When In2AgSb (space group P4/mmm) is calculated with HSE06 hybrid DFT, the formation energy is 0.09 eV per atom.

When NaMnPO5 (space group P-1) is calculated with r2SCAN meta-GGA, the formation energy is -2.30 eV per atom.

When Ga4Sb3PS4 (space group Cm) is calculated with r2SCAN meta-GGA (remark: doubtful: it includes the strain energy of another functional's geometry), the formation energy is -0.43 eV per atom.

We ran r2SCAN meta-GGA on MgMn2NbO6 (space group P1) and found that its formation energy is -2.54 eV per atom.

We ran MS2 on MoNi3Ge2Si2 (space group Amm2) (remark: doubtful: it includes the strain energy of another functional's geometry) and found that its formation energy is -0.14 eV per atom.

We ran r2SCAN meta-GGA on Ta4ZrTe10 (space group R3m) (remark: doubtful: it includes the strain energy of another functional's geometry) and found that its formation energy is -0.49 eV per atom.

When AgIn3P2Te2 (space group P-4m2) is calculated with DFT (PBEsol), the formation energy is -0.20 eV per atom.

We ran r2SCAN meta-GGA on V4WC4P (space group R-3m) and found that its formation energy is -0.45 eV per atom.

We ran HSE06 hybrid DFT on Ta2Nb3Au (space group Cmmm) and found that its formation energy is -0.03 eV per atom.

When CoFe (space group Pnma) is calculated with DFT (PBEsol), the formation energy is 0.09 eV per atom.

We ran PET-OMat-S+D3(BJ) (machine-learned potential) on InGa5Te3Se3 (space group Cm) and found that its formation energy is -0.40 eV per atom.

When Pt3Ir2Al (space group Cmmm) is calculated with r2SCAN meta-GGA, the formation energy is -0.28 eV per atom.

We ran DFT (PBEsol) on Cd2HfZrN4 (space group Imma) (Imma ordering, 46% unlike pairs) and found that its formation energy is -0.81 eV per atom.

We ran MACE-MPA-0+D3(BJ) (machine-learned potential) on CaZrO3 (calcium zirconate) (space group Cmcm) and found that its formation energy is -3.47 eV per atom. Experiment gives CaZrO3 (Pnma) a formation enthalpy of -1767 kJ/mol (298 K, Kubaschewski's thermochemical tables).

We ran MACE-MPA-0 (machine-learned potential) on Ti3ZrO (space group Pm-3m) and found that its formation energy is -1.07 eV per atom.

We ran DFT (PBEsol) on MgHg2Zn2Se5 (space group R3m) and found that its formation energy is -0.56 eV per atom.